Simulation summary

rhombohedral Al4As4CaSe [R3m] | hybrid DFT (HSE06) | density ρ: 3.519 g cm⁻³ | ⟨d_NN⟩: 2.493 Å | a: 4.071 Å | cell length c: 51.93 Å | average Ca-site bond length (4 nearest neighbors): 2.788 Å
trigonal As3Ga8P4Sb [P3m1] | DFT (PBEsol) | E_form: -0.29 eV/atom
MgBePH [P3m1] | PET-OMAD-S (machine-learned potential) | bulk modulus K: 68 GPa
hexagonal AlHNaP [P63mc], under 7.5 GPa pressure | r²SCAN+D3(BJ) | theoretical energy gap: 2.41 eV
Cd2GeSe4 [I-42m], +2.4% biaxial strain in the (001) plane | r²SCAN+D3(BJ)-ATM | ε_∞ (isotropic average): 6.093 | static refractive index n(0) averaged over directions: 2.468
InGa3AlN5 [R3m] | hybrid DFT (HSE06) | average volume per atom: 12.0 A^3/atom
monoclinic GaN4Sc2Y [Pm], lattice parameters set to YIn2GaN4 values | r²SCAN+SOC | theoretical E_g (direct): 2.863 eV
Cr2FeAl [Pmmm] | optB88-vdW (remark: doubtful) | DOS near E_F (about ±0.4 eV): 0.887 states/eV per atom | spin polarisation of the electronic states near the Fermi level: -45.31 % | largest local spin magnetic moment μ_spin: 1.342 μ_B
tetragonal K2Se4TaTl [I-42m] | DFT (LDA) | conduction-band effective mass: 0.96 m₀
hexagonal C3MoSi2 [P63mc] | hybrid DFT (HSE06) | theoretical energy gap: 0.00 eV
trigonal Cs2La2SSe3 [P3m1], +0.75% equibiaxial strain in (0001) | DFT (PBEsol) | theoretical E_g (direct): 2.418 eV
rhombohedral IMg2P [R3m] | DFT (PBEsol) | hole eff. mass (directional harmonic avg.): 0.445 m₀
hexagonal Ni2TeY2 [P-6m2], biaxially strained by +2% in the (0001) plane, cell otherwise fixed | DFT (r2SCAN) | ⟨d_NN⟩: 2.778 Å | min. Te–1NN distance: 3.218 Å | maximum distance from Te to its first-shell neighbors: 3.218 Å
tetragonal Mg4Sr [I4/m] | SevenNet-l3i5 (machine-learned potential) (remark: without LO-TO splitting) | highest phonon wavenumber at q = 0 (without LO–TO splitting): 229 cm-1
Pd2Ni3Sn2 [R-3m] | hybrid DFT (HSE06) | theoretical energy gap: 0.00 eV
monoclinic NiTi [P21/m], uniaxial [100] strain of -2% | PET-OMAD-S (machine-learned potential) | average volume per atom: 13.2 A^3/atom; vs expt.: unstrained NiTi (P21/m): volume = 13.73 Å³/atom (diffraction)